When MgTe3 (P-421m) (-3% biaxial strain in the (001) plane) is calculated with PBEsol, the lattice constant a is 7.538 Å, the lattice constant c is 4.493 Å, the density is 5.296 g/cm³, the mean distance to the nearest neighbour is 2.810 Å, the shortest distance from Mg to its first shell of neighbours is 2.793 Å and the longest distance from Mg to its first shell of neighbours is 2.793 Å. When BeCdNCl (P3m1) (under an applied pressure of 10 GPa) is calculated with PBEsol, the lattice constant a is 3.439 Å, the lattice constant c is 5.816 Å, the density is 4.764 g/cm³, the mean distance to the nearest neighbour is 1.826 Å, the shortest distance from Cd to its first shell of neighbours is 2.104 Å and the longest distance from Cd to its first shell of neighbours is 2.104 Å. When In2Ga3N3As2 (R3m) is calculated with rev-vdW-DF2, the lattice constant a is 3.139 Å, the lattice constant c is 60.26 Å, the density is 6.111 g/cm³ and the mean distance to the nearest neighbour is 2.113 Å. When Hf5ZrN6 (P-6m2) (under an applied pressure of 8 GPa) is calculated with r2SCAN, the lattice constant a is 3.114 Å, the lattice constant c is 16.14 Å, the density is 13.08 g/cm³, the mean distance to the nearest neighbour is 2.240 Å, the shortest distance from Hf to its first shell of neighbours is 2.232 Å and the longest distance from Hf to its first shell of neighbours is 2.245 Å. We ran r2SCAN on Cd4SeSTe2 (Pm) and found that its lattice constant a is 7.271 Å, its lattice constant b is 4.441 Å, its lattice constant c is 7.696 Å, its density is 5.452 g/cm³, its mean distance to the nearest neighbour is 2.652 Å and its β of the conventional cell is 90.02 °. We ran PBEsol on CoPd (P63/mmc) and found that its lattice constant a is 2.647 Å, its lattice constant c is 8.410 Å, its density is 10.76 g/cm³ and its mean distance to the nearest neighbour is 2.599 Å. When CaV2SiO6 (C2) is calculated with PBE+U, the lattice constant a is 10.36 Å, the lattice constant b is 8.876 Å, the lattice constant c is 5.540 Å and the β of the conventional cell is 107.9 °. When In6NP3Sb2 (P3m1) is calculated with r2SCAN, the lattice constant a is 4.211 Å, the lattice constant c is 20.96 Å, the density is 5.361 g/cm³ and the mean distance to the nearest neighbour is 2.519 Å. When CrO3 (Ama2) (under uniaxial strain of +3% in the [100] direction) is calculated with r2SCAN+D3(BJ), the lattice constant a is 5.894 Å, the lattice constant b is 8.215 Å, the lattice constant c is 4.666 Å, the density is 2.940 g/cm³, the longest distance from Cr to its first shell of neighbours is 1.759 Å and the mean transverse strain is -0.775 %. As measured, CrO3 (Ama2) has a = 5.743, b = 8.557, c = 4.789 Å (diffraction, on the paper's own axes). As measured, unstrained CrO3 (Ama2) has a density of 2.8 g/cm³. When Mn5Fe5Si6 (Amm2) is calculated with PBE, the lattice constant a is 4.692 Å, the lattice constant b is 11.70 Å and the lattice constant c is 6.912 Å. When VCrC (P21212) is calculated with PBE, the lattice constant a is 4.427 Å, the lattice constant b is 4.945 Å and the lattice constant c is 5.665 Å. We ran r2SCAN+D3(BJ) on TaMo3S8 (Imm2) (+1.5% biaxial strain in the (010) plane) and found that its lattice constant a is 3.262 Å, its lattice constant b is 24.28 Å, its lattice constant c is 5.653 Å, its density is 5.380 g/cm³, its mean distance to the nearest neighbour is 2.422 Å and its shortest distance from Mo to its first shell of neighbours is 2.419 Å. When VTiCN (R3m) (under uniaxial strain of +1% in the [1-100] direction) is calculated with PBEsol, the lattice constant a is 2.966 Å, the lattice constant c is 14.46 Å, the density is 5.677 g/cm³, the mean distance to the nearest neighbour is 2.072 Å, the shortest distance from Ti to its first shell of neighbours is 2.099 Å and the longest distance from Ti to its first shell of neighbours is 2.123 Å. When Ti4MoCN4 (Imm2) is calculated with PBE, the lattice constant a is 3.012 Å, the lattice constant b is 4.270 Å, the lattice constant c is 15.22 Å, the density is 6.030 g/cm³ and the mean distance to the nearest neighbour is 2.125 Å. We ran PBEsol on MgHgZnTe3 (P3m1) (P3m1 ordering, 33% unlike pairs) and found that its lattice constant a is 4.487 Å, its lattice constant c is 10.97 Å, its density is 5.844 g/cm³ and its mean distance to the nearest neighbour is 2.709 Å. When rock-salt CaS (Fm-3m) (at 6 GPa) is calculated with r2SCAN, the lattice constant a is 5.549 Å, the density is 2.804 g/cm³, the mean distance to the nearest neighbour is 2.775 Å, the shortest distance from Ca to its first shell of neighbours is 2.775 Å, the longest distance from Ca to its first shell of neighbours is 2.775 Å and the change in volume is -7.918 %. Measurements on CaS (cubic, Fm-3m) at ambient pressure find a = 5.69 Å. Measurements on CaS (oldhamite, Fm-3m) at ambient pressure find a density of 2.59 g/cm³ (calculated from X-ray cell). We ran PBEsol on PtNiSi2 (Pmn21) (under uniaxial strain of -0.75% in the [010] direction) and found that its lattice constant a is 3.511 Å, its lattice constant b is 5.300 Å, its lattice constant c is 5.763 Å, its density is 9.597 g/cm³, its mean distance to the nearest neighbour is 2.344 Å and its shortest distance from Ni to its first shell of neighbours is 2.350 Å. We ran PBEsol on Pt4GeSi (C2/m) (under an applied pressure of 1.5 GPa) and found that its lattice constant a is 7.248 Å, its lattice constant b is 3.922 Å, its lattice constant c is 7.270 Å, its density is 15.49 g/cm³, its mean distance to the nearest neighbour is 2.452 Å and its shortest distance from Si to its first shell of neighbours is 2.438 Å. When TaW3Ag (Cm) (under an applied pressure of 5 GPa) is calculated with r2SCAN, the lattice constant a is 13.27 Å, the lattice constant b is 4.554 Å, the lattice constant c is 2.700 Å, the density is 17.24 g/cm³, the mean distance to the nearest neighbour is 2.700 Å and the shortest distance from Ag to its first shell of neighbours is 2.700 Å. When VGe3 (Pm-3n) (under uniaxial strain of +1.6% in the [111] direction) is calculated with PBEsol, the lattice constant a is 5.011 Å, the density is 7.096 g/cm³, the mean distance to the nearest neighbour is 2.574 Å, the shortest distance from Ge to its first shell of neighbours is 2.506 Å, the longest distance from Ge to its first shell of neighbours is 3.106 Å and the mean transverse strain is -0.845 %. We ran r2SCAN on Cd8Se3Te5 (Pm) (under uniaxial strain of -3.6% in the [010] direction) and found that its lattice constant a is 7.965 Å, its lattice constant b is 4.367 Å, its lattice constant c is 15.08 Å, its density is 5.687 g/cm³, its mean distance to the nearest neighbour is 2.718 Å and its shortest distance from Te to its first shell of neighbours is 2.789 Å. We ran PBE+U on Ba2SrVO5 (I4/mcm) and found that its lattice constant a is 7.260 Å and its lattice constant c is 11.80 Å. We ran PBE on HfNbN2 (C2/m) (under uniaxial strain of +1.2% in the [100] direction) and found that its lattice constant a is 12.39 Å, its lattice constant b is 3.059 Å, its lattice constant c is 5.323 Å, its density is 10.99 g/cm³, its mean distance to the nearest neighbour is 2.229 Å and its shortest distance from Hf to its first shell of neighbours is 2.237 Å. We ran r2SCAN on PdTe2 (P-3m1) (at 2 GPa) and found that its lattice constant a is 4.042 Å, its lattice constant c is 5.130 Å, its density is 8.275 g/cm³, its mean distance to the nearest neighbour is 2.708 Å, its shortest distance from Te to its first shell of neighbours is 2.708 Å and its longest distance from Te to its first shell of neighbours is 2.708 Å. In experiments on PdTe2 (Cd(OH)2 (C6) type, P-3m1) at ambient pressure, the density is 8.33 g/cm³ (single crystal, pycnometry). In experiments on PdTe2 (CdI2 type (C6), P-3m1) at ambient pressure, a = 4.03, c = 5.12 Å.